First-principles data

Crystal & Symmetry & Case & Method & Remark & Result & lab value \\
\hline
Cd5Se3Te2 & Imm2 & -0.8% biaxial strain in the (010) plane & DD-r²SCANH+SOC & - & calculated band gap 1.4 eV & CdSe0.6Te0.4 (hexagonal, P63mc): band gap = 1.55 eV (film, optical absorption) \\
L12 Pt3Pb & Pm-3m & - & HSE06 & - & cell volume per atom 17 Å³ per atom & volume = 16.71 Å³/atom (diffraction) \\
Zr$_2$HfN$_3$ & P$\bar{6}$m2 & - & LDA & - & enthalpy of formation -2.2 eV/atom & - \\
VHfSi$_2$O$_7$ & C2 & - & HSE06 & - & net magnetization 0.3 μB per atom & - \\
Cu$_7$Si & Fm$\bar{3}$m & - & vdW-DF & - & cell volume per atom 13 Å³ per atom & - \\
GaSCl & P2$_1$/m & - & HSE06+D3 & - & cell volume per atom 26 Å³ per atom & - \\
Ni$_2$Sc$_2$Si & Immm & - & MS1 & - & enthalpy of formation -0.7 eV/atom & - \\
CdZnMgSe$_2$Te & Cm & - & HISS & - & hole effective mass (harmonic mean over directions) 0.438 m_e; E$_{mix}$ (ref. MgZn$_2$Se$_2$Te and MgCd$_2$Se$_2$Te, both P3m1) 0.980 meV atom⁻¹ & - \\
Pd2Cd5Cu & Cmmm & - & PET-OMat-S (machine-learned potential) & doubtful: it relaxed to a cell whose proportions differ from the given one's by over 8% & cell volume per atom 18 Å³ per atom & - \\
BaInN & P4/nmm & - & r²SCAN+SOC & - & calculated band gap 0.0 eV & - \\
Mg$_4$CsSb$_3$ & P4/mmm & - & PBEsol & - & lowest optical phonon frequency at Γ (imaginary shown as negative) 40.97 cm⁻¹ & - \\
MnRu2Sb & Fm-3m & - & HSE06 & - & enthalpy of formation -0.4 eV/atom & - \\